LDA predicts that Cl$_2$CuMg$_2$O$_2$ (space group I4/mmm) (remark: doubtful: it relaxed to a cell whose proportions differ from the given one's by over 8%; without LO-TO splitting) has a maximum zone-center phonon frequency (no LO-TO splitting) of 762 cm^-1.
LDA predicts that InSb (indium antimonide) (constrained to the GaSb lattice) has a shear modulus (VRH average) of 19.21 GPa, a modulus of elasticity (Hill average) of 54.38 GPa, an elastic constant C$_{11}$ of 122.4 GPa, an elastic constant C$_{12}$ of 99.68 GPa and an elastic constant C$_{44}$ of 27.33 GPa. In the lab, unstrained InSb (F-43m) shows a shear modulus of 22.1 GPa (isotropic average of measured elastic constants) and a C11 of 67.2 GPa (single crystal, 298 K, adiabatic). In the lab, unstrained InSb (ZnS type, F-43m) shows a C44 of 30.2 GPa (single crystal, adiabatic). In the lab, unstrained InSb (zincblende, F-43m) shows a Young's modulus of 61.9 GPa (isotropic polycrystal average) and a C12 of 36.7 GPa (298 K).
PBEsol predicts that Ba$_2$LaNbO$_6$ (barium lanthanum niobium oxide) (space group C2/m) has a B$_0$ of 130 GPa.
PBE predicts that Na$_2$OSb$_2$Ti$_2$ (space group I4/mmm) has a net spin moment of 0.06 μB/atom.
PBEsol gives GeO$_6$Si$_2$ (space group C222) (constrained to the TiSi$_2$O$_6$ lattice) an average nearest-neighbor distance of 1.655 angstrom and an average distance from the Ge site to its 4 nearest neighbors of 1.760 angstrom.
PBE gives the Pt-Co-Cu-Al compound PtCo$_6$CuAl$_8$ (space group Pmmm) (remark: doubtful: it includes the strain energy of another functional's geometry) a ΔE$_f$ of -0.56 eV/atom.
LDA gives an isolated sheet of GeSb$_2$Se$_2$Te$_2$ (remark: doubtful) a valence band maximum below the vacuum level of 6.09 eV.
TASK predicts that O$_4$SiTi (space group Cmmm) has a theoretical E$_g$^dir of 1.908 eV.
r2SCAN predicts that In$_5$GaAs$_6$ (indium gallium arsenide) (space group P31m) has a theoretical band gap of 0.19 eV.
PBEsol gives Ni$_4$Pd$_3$Si (space group Pm) a theoretical band gap of 0.00 eV.
PBEsol predicts that Cs$_3$ZnBr$_5$ (cesium zinc bromide) (space group I4/mcm) (ε$_{biax}$ = -1.5% in the (001) plane) has a cell volume per atom of 37.3 Å3/atom.
r2SCAN gives AlCd2 (space group I4/mmm) (on the lattice of AlAu2) a density of states within about 0.2 eV of the Fermi energy of 0.362 states/eV per atom.